Simulation summary

According to DD-r2SCANH, Se2S (C2, no. 5) (biaxially strained by -0.5% in the (010) plane) has a computed band-gap energy of 2.6 eV.
According to PBEsol+DMFT, Y3Co2Ga (P4/mmm) has a computed band-gap energy of 0.0 eV.
According to HSE06, SnGe3O4 (P1, no. 1) (biaxially strained by +0.75% in the (001) plane) has a computed band-gap energy of 2.4 eV.
At the HSE06 level, RbAg2AuS2 (C2/m, no. 12) (biaxially strained by +0.8% in the (010) plane) shows a computed band-gap energy of 2.6 eV.
At the rev-vdW-DF2 level, Pb2SnSTeSe (C2, no. 5) shows a computed band-gap energy of 0.1 eV.
At the HSE06 level, LiZn2GaS4 (I-42m, no. 121) (under 10 GPa) shows a computed band-gap energy of 4.2 eV.
According to HISS, Lu2ZrIn (P4/mmm) has a computed band-gap energy of 0.0 eV.
At the SOGGA level, LiSnAs (R-3m, no. 166) (biaxially strained by -1% in the (10-10) plane) shows a computed band-gap energy of 0.0 eV.
According to HSE06, K2PbSe2O8 (R-3m) (-0.8% biaxial strain in the (11-20) plane) has a computed band-gap energy of 5.3 eV.
According to HSE06, Pb3SnSe3Te (R3m, no. 160) has a computed band-gap energy of 0.6 eV.
According to HSE06+D3, SiH3I (Cmc2_1, no. 36) (under 4 GPa) has a computed band-gap energy of 4.0 eV.
According to rVV10, Zr3SeS5 (R3, no. 146) (biaxially strained by -1% in the (0001) plane) has a computed band-gap energy of 0.7 eV.
Experiment gives unstrained ScVO4 (I41/amd) an optical gap of 3.49 eV (77 K, lowest band of the luminescence excitation spectrum). According to PBEsol, scheelite-type scandium vanadate (biaxially strained by -2% in the (110) plane) has a computed band-gap energy of 2.1 eV.
According to HSE06, Be2Al2Si2P5N (P1, no. 1) (uniaxially strained by -3.6% along [100]) has a computed band-gap energy of 1.3 eV.
At the mBEEF level, FrBiBr6 (R-3, no. 148) (+2.25% (11-20) biaxial strain, out-of-plane dimension fixed) shows a computed band-gap energy of 0.6 eV.
At the SCAN+rVV10 level, Ga5AlAs4Sb2 (Pmm2, no. 25) shows a computed band-gap energy of 0.3 eV.
At the rVV10 level, Ir7Sn (Fm-3m, no. 225) shows a computed band-gap energy of 0.0 eV.
According to PBEsol, Sr6Te5Se (C2/m, no. 12) has a computed band-gap energy of 1.6 eV.
According to revM11, BSi2As (I-42d) has a computed band-gap energy of 4.6 eV.
At the HSEsol level, Ca2AuO2Br (R-3m, no. 166) shows a computed band-gap energy of 4.0 eV.
According to LDA, LaLuV2O8 (I-4m2) (+1% biaxial strain in the (001) plane) has a computed band-gap energy of 2.9 eV.
According to PBEsol, SrHfPd2 (P4/mmm) has a computed band-gap energy of 0.0 eV.
According to PBEsol, W4MoC4 (I4/m, no. 87) has a computed band-gap energy of 0.0 eV.
At the HISS level, AgHg2InSe4 (I-42m) (-1% biaxial strain in the (001) plane) shows a computed band-gap energy of 0.8 eV.
In the lab, unstrained V2O3 (phase not stated) shows a band gap of 0.66 eV (70 K). At the MGGAC level, corundum vanadium sesquioxide (R-3c, no. 167) (biaxially strained by -2% in the (10-10) plane) shows a computed band-gap energy of 0.0 eV.
At the HSE06 level, CaAl2As2 (R-3m, no. 166) shows a computed band-gap energy of 0.8 eV.
Experiment gives unstrained Pd (Fm-3m) a band gap of 0 eV (a metal, no gap). According to GW (G0W0@PBEsol), Pd (Fm-3m) (+1.6% uniaxial strain along [111]) has a computed band-gap energy of 0.0 eV.
At the PBEsol level, Cd2OSe (P3m1, no. 156) (under 1 GPa) shows a computed band-gap energy of 0.0 eV.
At the DD-RSH-CAM level, BeMgSe2 (I-42d) shows a computed band-gap energy of 4.3 eV.
According to HSE06, In2GaAsSb2 (P3m1, no. 156) has a computed band-gap energy of 0.0 eV.
According to r2SCANh, C6H4ClNO2 (P1, no. 1) (under 1 GPa) has a computed band-gap energy of 4.0 eV.
According to PBEsol, Be2Cd4SeTe5 (P3m1, no. 156) has a computed band-gap energy of 0.6 eV.